Calculated properties

GGA-PBEsol predicts that a slab cut parallel to the (010) plane of PtGe (ca. 7 Å thick, outermost platinum exchanged for cobalt) has a net magnetic moment μ of 0.07 Bohr magnetons per atom.
GGA-PBEsol gives the Bi_Mn defect (site 3 of 3) in monoclinic Cd2Mn3Te5 (Cm) (1 out of 9) (remark: not the ground state) a lattice parameter a of 7.744 Å, a unit-cell parameter b of 4.542 Å, a lattice parameter c of 18.45 Å, an avg. dopant–NN distance (4 neighbors) of 3.072 Å and a relative variation of the volume per atom of 0.785 %.
GGA-PBEsol gives the Nb_Re defect in hexagonal ReO3 (P6_322) (8.33% Nb doping, +1.5% biaxial strain in the (0001) plane) a lattice parameter a of 4.920 Å, a lattice parameter c of 4.427 Å, an avg. dopant–NN distance (6 neighbors) of 1.970 Å and a relative variation of the volume per atom of 0.671 %.
GGA-PBEsol predicts that a (11-20)-oriented surface of rhombohedral Mg3ZnSe4 (R-3m) (9.6 Å thick layer) has a calculated band gap E_g of 0.72 eV.
PET-MAD-S 1.6 (machine-learned potential) predicts that a neutral Sb-on-As antisite in Ge2SbAsTe5 (P3m1) (36-atom cell, from the pure elements) (remark: doubtful: it includes the strain energy of another functional's geometry) has an E_form of -0.34 eV.
GGA-PBEsol predicts that orthorhombic Ge3Si (Pmn2_1) has a lattice parameter a of 3.947 Å, a unit-cell parameter b of 6.517 Å and a lattice parameter c of 6.832 Å.
HSE06@PBE gives a (10-10)-oriented surface of wurtzite AlN (P6_3mc) (10.8 Å thick layer) an ionization potential (IP) of 6.56 eV. Experimentally, AlN (P63mc) has an ionisation energy of 9.5 eV (air-exposed epitaxial film, unchanged after sputter and anneal, synchrotron ARUPS).
EAM (force field) gives the (001) surface of Co (Fm-3m) (5.3 Å film) an E_surf of 2.75 J/m^2. When Co (Fm-3m) is measured, the mean surface energy is 1.95 J/m² (solid at melting point).
GGA-PBEsol gives zircon-type LuVO4 (I41/amd) an E_f of -3.04 eV atom⁻¹.
PET-OMat-S (machine-learned potential) predicts that Si substituting for Ga (site 2 of 3) in Ga3AlO6 (Cm) (1 in 9) has a substitutional energy of -1.37 eV.
SevenNet-l3i5 (machine-learned potential) predicts that the Mn_Ti defect in orthorhombic TiNbSi4 (F222) (1 out of 6) has a substitutional energy of 1.46 eV.
GGA-PBE gives the C_N defect (site 4 of 4) in monoclinic GeSi2N4 (Cc) (1 out of 16) a calculated maximum bandgap in the neighbourhood of the Fermi energy of 1.752 eV and a calculated HOMO-LUMO energy gap ΔE_HL of 0.860 eV.
HSE gives a slab cut parallel to the (001) plane of CsCl (ca. 14 Å thick, outermost cesium exchanged for thallium) a calculated smallest valence-to-conduction band gap at the same k-point of 4.516 eV.
LAK gives the Au_Pt defect in fcc Pt (1 out of 27) (remark: doubtful) a density of states N(E) averaged over approximately E_F ± 0.4 eV of 1.364 states/eV per atom.
r2SCAN+SOC predicts that the Hf_Sc defect in MgZn2-type ScOs2 (1 out of 12) (remark: doubtful: it includes the strain energy of another functional's geometry) has a substitutional energy of -0.02 eV.
GGA-PBEsol predicts that the Zr_Ta defect in ferroelectric LiTaO3 (R3c) (1 out of 8) has a total spin moment per cell of 0.999 Bohr magnetons and a largest atomic spin magnetic moment of 0.078 Bohr magnetons.
WC predicts that a (11-20)-oriented surface of rhombohedral CaBaS2 (R-3m) (6.3 Å thick layer) has a CBM depth below vacuum of 2.26 eV.
PBE+D3 gives a neutral Sn vacancy (site 1 of 2) in SnGe2 (P3m1) (24-atom cell) a density of states N(E) averaged over approximately E_F ± 0.4 eV of 0.257 states/eV per atom.
PBE+D3(BJ) gives a (11-20)-oriented surface of hexagonal Ge3C (P-6m2) (9.1 Å thick layer) (remark: doubtful: the gap is so narrow that the bands may be crossed or inverted) a calculated band gap E_g of 0.03 eV.
PBE+D3(BJ) gives an isolated sheet of rhombohedral ScSbSe2Te (R3m) (layer count 1) an E_f of -0.78 eV atom⁻¹.
HSE gives orthorhombic Pb3ZrTi2O9 (Pmm2) a calculated maximum bandgap in the neighbourhood of the Fermi energy of 3.298 eV and a calculated HOMO-LUMO energy gap ΔE_HL of 3.298 eV.
GGA-PBEsol predicts that the Mn_Li defect in rhombohedral LiNO3 (R-3c) (1 out of 8) has a calculated maximum bandgap in the neighbourhood of the Fermi energy of 1.101 eV and a calculated HOMO-LUMO energy gap ΔE_HL of 0.131 eV.
DFT-LDA gives an isolated sheet of orthorhombic CeLaTe6 (Amm2) (layer count 1) (remark: doubtful) a density of states N(E) averaged over approximately E_F ± 0.2 eV of 0.782 states/eV per atom and a spin polarisation near the Fermi level of 58.85 %.
PET-OMat-S (machine-learned potential) gives monoclinic Mg6SbP2As (C2/m) a VRH shear modulus G of 30.24 GPa, a Young's modulus (Voigt–Reuss–Hill average) of 75.58 GPa and a maximum zone-centre vibrational frequency of the computational cell of 344.7 cm^-1.
MACE-MPA-0+D3(BJ) (machine-learned potential) predicts that monoclinic GaNbO4 (C2/m) has a volume of 12.8 Å³ per atom. In the lab, GaNbO4 (C2) shows a volume of 12.59 Å³/atom (diffraction).
HSE06@PBE gives monoclinic BiSbSe3 (Cc) a calculated band gap E_g of 0.70 eV.
WC gives the neutral V_Te defect (next to 4 Ca and 2 Pb) in tetragonal CaPbTe2 (P4/mmm) (simulation box of 32 atoms) (remark: doubtful) a total spin moment per cell of 0.492 Bohr magnetons and a largest atomic spin magnetic moment of 0.079 Bohr magnetons.
r2SCAN+D3(BJ) gives a neutral H interstitial in AlF3 (Pm-3m) (32-atom cell) a total spin moment per cell of 1 Bohr magnetons and a largest atomic spin magnetic moment of 0.272 Bohr magnetons.
GGA-PBEsol gives trigonal Ga3NAs2 (P3m1) a density of states N(E) averaged over approximately E_F ± 0.2 eV of 0.097 states/eV per atom.
GGA-PBE gives a (11-20)-oriented surface of trigonal TaNbCN (P3m1) (7.5 Å thick layer) a density of states N(E) averaged over approximately E_F ± 0.2 eV of 0.678 states/eV per atom.
rev-vdW-DF2 gives an isolated sheet of Janus PtSSe (P3m1) (layer count 1) an E_f of -0.34 eV atom⁻¹.
DFT-LDA predicts that TaNbN2 (Imm2) (remark: without LO-TO splitting) has a highest phonon wavenumber at q = 0 (without LO–TO splitting) of 602 cm^-1.